Computed values

* V<sub>5</sub>Mo<sub>4</sub>Rh (P4/mmm, no. 123): r2SCAN V 3d electron count per atom (filled states) 3.8, centroid of the occupied V 3d PDOS (E<sub>F</sub> = 0) -1.93 eV, Mo 4d electron count per atom (filled states) 5.4, centroid of the occupied Mo 4d PDOS (E<sub>F</sub> = 0) -2.34 eV, Rh 4d electron count per atom (filled states) 8.3, centroid of the occupied Rh 4d PDOS (E<sub>F</sub> = 0) -3.60 eV
* ordered MgHf<sub>0.5</sub>Zr<sub>4.5</sub> (P4/mmm, no. 123): r2SCAN DOS at E<sub>F</sub> 1.09 per eV per atom
* LiRhF<sub>6</sub> (R-3, no. 148): r2SCAN shifted to the HSE06 gap refractive index in the long-wavelength limit 1.94, electronic dielectric constant 3.76, optical constant n at 589 nm 2.94, birefringence in the long-wavelength limit 0.120, optical birefringence at 589 nm 1.274, direct absorption onset at α = 1 μm⁻¹ 2.02 eV
* La<sub>2</sub>Pd<sub>3</sub>GaSi<sub>4</sub> (P-4m2, no. 115): r2SCAN L* value 76, CIE 1976 a* coordinate -3, CIE b* 2, CIELAB chroma 3
* CrCo2Ru (P4/mmm): r2SCAN average net Bader charge per Cr atom 0.77 e, average net Bader charge per Co atom -0.10 e, average net Bader charge per Ru atom -0.58 e
* CsMgAlF<sub>6</sub> (Imma, no. 74): r2SCAN n-type DOS effective mass 0.49 mₑ, effective conduction band density of states (300 K) 8.5e+18 cm⁻³, energy separation between the two lowest conduction bands 1.57 eV, hole eff. mass 12 mₑ, m<sub>dh</sub>* 15 mₑ, 300 K effective density of valence-band states N<sub>V</sub> 1.5e+21 cm⁻³
* La<sub>2</sub>YMgFe (P4/mmm, no. 123): r2SCAN ρλ along the worst axis 17.5 ×10⁻¹⁶ Ω m²
* ordered Rb0.5K1.5ZnPb (No. 6): r2SCAN average volume per atom 37.5 A^3/atom
* Mo<sub>5</sub>Al (C2/m, no. 12): r2SCAN DOS at E<sub>F</sub> 0.53 per eV per atom
* Ag<sub>4</sub>Zn<sub>8</sub>Al (Pmm2, no. 25): r2SCAN average net Bader charge per Ag atom -0.35 e, average net Bader charge per Zn atom 0.08 e, average net Bader charge per Al atom 0.79 e
* AgCuTiSe<sub>3</sub> (P2<sub>1</sub>/m, no. 11): r2SCAN titanium electric field gradient (V<sub>zz</sub>) 1.30 ×10²¹ V/m², titanium electric field gradient (EFG) asymmetry parameter 0.81, absolute value of eQV_zz/h at the titanium nucleus 7.74 MHz, Ti NQR frequency ν<sub>NQR</sub> (highest line) 1.54 MHz
* La<sub>8</sub>Sn<sub>3</sub>Bi<sub>3</sub> (C2, no. 5): r2SCAN+rVV10 PDOS(E<sub>F</sub>) of lanthanum 5d orbitals per eV per atom of La 1.14, PDOS(E<sub>F</sub>) of lanthanum 4f orbitals per eV per atom of La 0.10, PDOS(E<sub>F</sub>) of tin 5s orbitals per eV per atom of Sn 0.009, PDOS(E<sub>F</sub>) of tin 5p orbitals per eV per atom of Sn 0.15, PDOS(E<sub>F</sub>) of bismuth 6s orbitals per eV per atom of Bi 0.009, PDOS(E<sub>F</sub>) of bismuth 6p orbitals per eV per atom of Bi 0.11
* Y<sub>3</sub>In<sub>3</sub>ZrTe<sub>8</sub> (R-3m, no. 166): r2SCAN+rVV10 average volume per atom 33.9 A^3/atom
* CuC<sub>2</sub>O<sub>2</sub>N<sub>2</sub>H<sub>10</sub>Cl<sub>2</sub> (P-1, no. 2): HSE06 calculated energy band gap 3.46 eV
* NiRh<sub>2</sub>Zn (P4/mmm, no. 123): r2SCAN DOS at E<sub>F</sub> 0.65 per eV per atom
* chromium nitride (CrN) (P6<sub>3</sub>/mmc, no. 194): GW (G0W0@r2SCAN) calculated energy band gap 1.47 eV
* Hf2NbMn9 (R-3m): r2SCAN average volume per atom 15.2 A^3/atom
* NiV2F12 (P-1): r2SCAN+U+rVV10 shifted to the HSE06 gap refractive index in the long-wavelength limit 1.82, electronic dielectric constant 3.32, optical constant n at 589 nm 1.89, birefringence in the long-wavelength limit 0.042, optical birefringence at 589 nm 0.049, Abbe number 14
* Y<sub>2</sub>CF (P2/m, no. 10): r2SCAN (remark: metallic, and in good metals electrons carry most of the heat) B/G ratio 1.73, longitudinal sound velocity 5.93 km/s, speed of sound (transverse waves) 3.39 km/s, mean sound speed 3.77 km/s, T<sub>D</sub> 427 K, lower limit of lattice thermal conductivity 1.0 W m-1 K-1
* Sc<sub>6</sub>PdGe<sub>2</sub> (P-62m, no. 189): r2SCAN ratio of absorption cross-section to particle volume for a small sphere suspended in water at wavelengths of 400 to 700 nm 17 μm²/μm³, ratio of absorption cross-section to particle volume for a small sphere suspended in water at wavelengths of 700 to 1350 nm 6.8 μm²/μm³
* Na3GaB4O9 (P21/m): HSE06 calculated lowest direct bandgap 6.37 eV, calculated E<sub>g</sub>^SOC 6.37 eV
* TaV<sub>3</sub>C<sub>2</sub>As<sub>2</sub> (P3m1, no. 156): r2SCAN tantalum electric field gradient (V<sub>zz</sub>) 5.25 ×10²¹ V/m², tantalum electric field gradient (EFG) asymmetry parameter 0.00, absolute value of eQV_zz/h at the tantalum nucleus 402 MHz, Ta NQR frequency ν<sub>NQR</sub> (highest line) 86.2 MHz
* BiAlS<sub>2</sub> (P2/c, no. 13): HSE06 calculated E<sub>g</sub>^SOC 0.00 eV
* ScTaRu (Cmcm, no. 63): r2SCAN calculated energy band gap 0.00 eV
* Nb<sub>2</sub>VCo<sub>9</sub> (P4/mmm, no. 123): r2SCAN incompressibility 229 GPa
* FeRhIrPd (P4mm, no. 99): r2SCAN PDOS(E<sub>F</sub>) of iron 3d orbitals per eV per atom of Fe 0.71, PDOS(E<sub>F</sub>) of rhodium 4d orbitals per eV per atom of Rh 1.44, PDOS(E<sub>F</sub>) of iridium 5d orbitals per eV per atom of Ir 0.92, PDOS(E<sub>F</sub>) of palladium 4d orbitals per eV per atom of Pd 0.64
* Ti<sub>3</sub>Ru<sub>4</sub>In (R-3m, no. 166): r2SCAN calculated energy band gap 0.00 eV
* Sr<sub>2</sub>GeSb<sub>2</sub> (P2<sub>1</sub>/c, no. 14): r2SCAN+rVV10 rigidity modulus 23.1 GPa, Young's modulus (Y) 57.3 GPa, negative ratio of transverse to axial strain 0.24, density 5.07 g/cm3, bulk modulus (K) 36.2 GPa, universal anisotropy index A^U 0.47
* TlH<sub>2</sub>I<sub>4</sub> (P1, no. 1): r2SCAN+rVV10 iodine 5p band centre (filled states only, valence band top at zero) -1.56 eV
* Sr2Rh3PtGe4 (P-4m2): r2SCAN real relative permittivity (n² − k²) at 633 nm -6.4, ε<sub>2</sub> at 633 nm 9.0
* sodium copper tin selenide Na3CuSnSe4 (#14): r2SCAN+rVV10 average volume per atom 24.7 A^3/atom [expt.: volume = 25.19 Å³/atom (293 K, diffraction)]
* Ag<sub>3</sub>ReCl<sub>2</sub>F<sub>6</sub> (C2/m, no. 12): r2SCAN avg. Bader vol. (Ag) 21.2 Å^3, avg. Bader vol. (Re) 10.3 Å^3, avg. Bader vol. (Cl) 27.6 Å^3, avg. Bader vol. (F) 13.9 Å^3